Simulation summary

4H-SiC (P63mc), started as P63mc (form 2)
functional: MEAM (force field)
energy relative to the R3m structure: 2.19 meV/atom

Al3Pd2 (P-3m1, No. 164), lattice fixed to that of Al3Ni2
functional: DFT (PBEsol)
resistivity times mean free path, ρλ (along c): 17.44 10⁻¹⁶ Ω m²

Hf3Se5S, freestanding sheet, under an in-plane biaxial strain of +1.6%
functional: HSE06@PBE
computed band gap: 1.8 eV

MnCoPdNi (Pmmm, No. 47)
functional: DFT (PBE)
lattice constant a: 3.685 Å
lattice constant b: 3.715 Å
lattice constant c: 3.717 Å
density: 9.105 g/cm³
mean distance to the nearest neighbour: 2.616 Å
shortest distance from Mn to its first shell of neighbours: 2.616 Å

In2GaAlP2As2 (Pm, No. 6), ε_biax = +1.2% in the (010) plane
functional: DFT (PBE)
remark: doubtful: the gap is so narrow that the bands may be inverted
mean electron mass: 0.04 electron masses

Si8C7Ge (Pm, No. 6), +1.5% strain along the [010] axis, no transverse cell relaxation
functional: DFT (PBEsol)
density of states within about 0.4 eV of the Fermi level: 0.077 states/eV per atom
energy relative to the unstrained cell: 2.925 meV/atom
uniaxial stress, positive in tension: 5.466 GPa

rubidium cadmium bromide (RbCdBr3) (Pm-3m, No. 221)
functional: PBE0
computed smallest direct gap: 2.902 eV

ordered GeSe0.5Te0.5 (R-3m, No. 166)
functional: DFT (PBE)
volume: 25 Å³ per atom

SnSi9 (I-4m2)
functional: PET-OMAD-S (machine-learned potential)
elastic constant C44: 49.99 GPa

Ga7AlP3As5 (Cm, No. 8)
functional: PET-OMAD-S (machine-learned potential)
bulk modulus: 70 GPa

PtTe (R-3m), -1% biaxial strain in the (0001) plane
functional: DFT-LDA
density of states within about 0.2 eV of the Fermi level: 0.488 states/eV per atom
mean Fermi velocity: 8.023 10⁵ m/s

NaLaZr2O6 (Imm2, No. 44)
functional: HSE06@PBE
computed band gap: 5.7 eV

TaV4CN4 (P3m1, No. 156)
functional: MACE-MPA-0 (machine-learned potential)
remark: without LO-TO splitting
top optical phonon: 484 cm⁻¹

CaAl2Si2 (P4mm, No. 99)
functional: PET-OMat-S (machine-learned potential)
lowest optical phonon at the zone centre (negative if imaginary): 94.29 cm⁻¹

Y2AgGa (P4/mmm, No. 123), pressure: 6 GPa
functional: DFT (PBEsol)
lattice constant a: 3.402 Å
lattice constant c: 7.234 Å
density: 7.049 g/cm³
mean distance to the nearest neighbour: 3.000 Å

anatase hafnia (I4_1/amd, No. 141), pressure: 9 GPa
functional: DFT (PBEsol)
remark: doubtful
hole mass (harmonic mean over directions): 0.978 m_e

Si2CGe (P-4m2), -1% uniaxial strain along [100]
functional: DFT (PBE)
computed band gap: 0.0 eV

Cr2GeO4F2 (Pnma), on the lattice of V2GeO4F2
functional: DFT (r2SCAN)
mean electron mass: 1.46 electron masses

pyrargyrite (silver thioantimonite) (R3c, No. 161)
functional: DFT (PBE)
lattice constant a: 10.93 Å
lattice constant c: 9.639 Å
density: 5.408 g/cm³
mean distance to the nearest neighbour: 2.447 Å
shortest distance from S to its first shell of neighbours: 2.438 Å
longest distance from S to its first shell of neighbours: 2.500 Å
experiment: a = 11.06, c = 8.73 Å (pyrargyrite), density = 5.85 g/cm³

Ba2MgMoO6 (Fm-3m, No. 225)
functional: hybrid DFT (HSE06)
computed band gap: 3.4 eV
experiment: band gap = 2.7 eV (powder, diffuse reflectance)

Cs3ZnCl5 (I4/mcm, No. 140), uniaxial [110] strain of -1.5%
functional: DFT (PBEsol)
mean electron mass: 0.42 electron masses

SbBN2 (P-3m1, No. 164)
functional: DFT-LDA
computed smallest direct gap: 2.201 eV

ordered Na0.5Li0.5S (P6_3/mmc, No. 194), ε_biax = +3% in the (0001) plane
functional: DFT (PBEsol)
strain normal to the (0001) plane: -1.423 %

ordered HfS1.4Se0.6 (P3m1, No. 156)
functional: optB88-vdW
remark: doubtful: it includes the strain energy of another functional's geometry
energy of formation: -1.8 eV per atom

Ti3VO8 (C2/m, No. 12)
functional: DFT (PBE)
net moment: 0.1 μB per atom

gallium(III) arsenide (GaAs), shear strain of +1.5% between the [110] and [001] directions
functional: DFT (PBEsol)
lowest optical phonon at the zone centre (negative if imaginary): 261.1 cm⁻¹

palladium (Pd)
functional: EAM (force field)
volume: 15 Å³ per atom
experiment: volume = 14.75 Å³/atom (diffraction)

BaHfC2 (R3m)
functional: DFT (PBE)
remark: doubtful
density of states within about 0.2 eV of the Fermi level: 0.641 states/eV per atom

WN (P63/mmc)
functional: PET-MAD-S 1.6 (machine-learned potential)
volume: 10 Å³ per atom
experiment: WN (P-6m2): volume = 10.23 Å³/atom (diffraction)

AuNiB (Pmn2_1, No. 31), lattice fixed to that of PdNiB
functional: DFT (PBE)
mean distance to the nearest neighbour: 2.002 Å
mean distance from the Au site to its 3 nearest neighbours: 2.205 Å

SrI2 (Pnma)
functional: DFT (PBE)
computed band gap: 3.8 eV

Mn4CoPtNi2 (P4mm, No. 99)
functional: PET-OMat-S (machine-learned potential)
remark: without LO-TO splitting
top optical phonon: 275 cm⁻¹